Within DSH+SOC, Ti3Si5C8 (space group R3m) is found to have a computed widest DOS gap near the Fermi level EF of 1.590 eV and a computed occupied-unoccupied gap of 1.590 eV.
Within r2SCAN+D3(BJ)-ATM, F at the O position (F(O)) (site 1 of 6) in monoclinic TaNbO5 (space group C2) (1 in 30) is found to have a computed widest DOS gap near the Fermi level EF of 3.135 eV and a computed occupied-unoccupied gap of 0.181 eV.
As measured, GeCu2O4 (I41/amd) has an ordered moment of 0.89 μB (for Cu, 2 K, neutron powder diffraction). spinel GeCu2O4 (space group I4_1/amd) was studied in HSE06 (remark: not the ground state), where its computed widest DOS gap near the Fermi level EF equals 2.965 eV, its computed occupied-unoccupied gap equals 2.965 eV and its largest single-site spin moment (m_max) equals 0.761 μB.
In the lab, ZnSnO3 (R-3) shows a band gap of 3.7 eV (powder, optical absorption). ilmenite-type ZnSnO3 (space group R-3) was studied in r2SCAN0, where its computed widest DOS gap near the Fermi level EF equals 4.578 eV and its computed occupied-unoccupied gap equals 4.578 eV.
Experiment gives Lu2Si2O7 (C2/m) an optical gap of 7.15 eV (10 K, exciton peak in synchrotron VUV luminescence excitation). Within LC-ωPBE, beta-Lu2Si2O7 is found to have a computed widest DOS gap near the Fermi level EF of 12.01 eV and a computed occupied-unoccupied gap of 12.01 eV.
double perovskite NaMgLaWO6 (space group C2/m) was studied in HSE06, where its computed widest DOS gap near the Fermi level EF equals 4.626 eV and its computed occupied-unoccupied gap equals 4.626 eV.
orthorhombic MgCd2ZnTe4 (space group Pmm2) was studied in DSH, where its computed widest DOS gap near the Fermi level EF equals 2.421 eV and its computed occupied-unoccupied gap equals 2.421 eV.
Within DD-RSH-CAM, a neutral vacant Al site (Va(Al)) in tetragonal In2GaAl2N5 (space group I-4m2) (50-atom cell) is found to have a computed widest DOS gap near the Fermi level EF of 1.091 eV, a computed occupied-unoccupied gap of 1.091 eV, a cell spin magnetic moment of 3 μB and a largest single-site spin moment (m_max) of 0.658 μB.
Within DD-RSH-CAM, orthorhombic K5H4F (space group Immm) is found to have a computed widest DOS gap near the Fermi level EF of 6.804 eV and a computed occupied-unoccupied gap of 6.804 eV.
In experiments on undoped ZnO (zinc blende, F-43m), the band gap is 3.27 eV. Pb substituting for Zn in ZnO (space group F-43m) (1 in 16) was studied in r2SCAN, where its computed widest DOS gap near the Fermi level EF equals 1.575 eV and its computed occupied-unoccupied gap equals 1.575 eV.
Within HSE06, a neutral Te-on-Cd antisite in Pb2CdSTe2 (space group P-3m1) (24-atom cell) is found to have a computed widest DOS gap near the Fermi level EF of 0.338 eV and a computed occupied-unoccupied gap of 0.000 eV.
Within r2SCAN+rVV10, a neutral H interstitial in Ag3TiF7 (space group R3m) (33-atom cell) is found to have a computed widest DOS gap near the Fermi level EF of 1.687 eV and a computed occupied-unoccupied gap of 0.000 eV.
Within DD-RSH-CAM, P at the N position (P(N)) in cubic NH4At (space group P-43m) (1 in 8) is found to have a computed widest DOS gap near the Fermi level EF of 4.488 eV and a computed occupied-unoccupied gap of 4.488 eV.
tetragonal Ga2AlBN4 (space group P-42m) was studied in TASK, where its computed widest DOS gap near the Fermi level EF equals 4.051 eV and its computed occupied-unoccupied gap equals 4.051 eV.
In experiments on RuAl2 (Fddd), the band gap is 0.3 eV (polycrystal, 95% dense, Arrhenius fit of resistivity above 500 K). C54 RuAl2 was studied in HISS (remark: doubtful: the step to a band edge, which was taken from another method's bands, may not hold here), where its computed widest DOS gap near the Fermi level EF equals 0.757 eV and its computed occupied-unoccupied gap equals 0.757 eV.
A neutral vacant Rb site (Va(Rb)) (5-fold site) in monoclinic RbSO2H (space group C2/m) (40-atom cell) was studied in DD-RSH-CAM (remark: doubtful: a hybrid seldom loses a moment, so this one has probably kept a false state from its start), where its computed widest DOS gap near the Fermi level EF equals 4.810 eV, its computed occupied-unoccupied gap equals 0.000 eV, its cell spin magnetic moment equals 0.000 μB and its largest single-site spin moment (m_max) equals 0.137 μB.
Within HSE06, Bi substituting for V in TiVO4 (space group Pmc21) (1 in 4) is found to have a computed widest DOS gap near the Fermi level EF of 2.938 eV, a computed occupied-unoccupied gap of 2.938 eV, a cell spin magnetic moment of 2 μB and a largest single-site spin moment (m_max) of 0.784 μB.
In at the Co position (In(Co)) (site 2 of 2) in triclinic Co2B2O5 (space group P-1) (1 in 8) was studied in HSE06, where its computed widest DOS gap near the Fermi level EF equals 1.611 eV, its computed occupied-unoccupied gap equals 1.611 eV, its cell spin magnetic moment equals 20 μB and its largest single-site spin moment (m_max) equals 2.698 μB.
Within HSE06, Cl at the O position (Cl(O)) (6-fold site) in trigonal BaSr2MgSi2O8 (space group P-3m1) (1 in 24) is found to have a computed widest DOS gap near the Fermi level EF of 3.278 eV, a computed occupied-unoccupied gap of 2.401 eV, a cell spin magnetic moment of 1 μB and a largest single-site spin moment (m_max) of 0.082 μB.
Within rVV10, CaAgSeCl (space group R-3m) is found to have a computed widest DOS gap near the Fermi level EF of 1.389 eV and a computed occupied-unoccupied gap of 1.389 eV.
Within HSE12s, a neutral vacant Se site (Va(Se)) (site 6 of 7) in trigonal Ga7AlTeSe7 (space group P3m1) (48-atom cell) is found to have a computed widest DOS gap near the Fermi level EF of 0.805 eV and a computed occupied-unoccupied gap of 0.805 eV.
Within GAM, Si at the Ga position (Si(Ga)) in tetragonal Be2CuGaS4 (space group I-42m) (1 in 4) is found to have a computed widest DOS gap near the Fermi level EF of 1.915 eV and a computed occupied-unoccupied gap of 0.000 eV.
Experiment gives undoped PbS0.5Se0.5 (alloy, Fm-3m) a band gap of 0.33 eV (300 K). A neutral Se-on-S antisite (Se(S)) (site 1 of 3) in monoclinic Pb2SSe (space group Pm) (24-atom cell) was studied in B3PW91, where its computed widest DOS gap near the Fermi level EF equals 1.008 eV and its computed occupied-unoccupied gap equals 1.008 eV.
trigonal Ba2Bi2Se5 (space group P-3m1) was studied in HSE06+D3(BJ), where its computed widest DOS gap near the Fermi level EF equals 1.097 eV and its computed occupied-unoccupied gap equals 1.097 eV.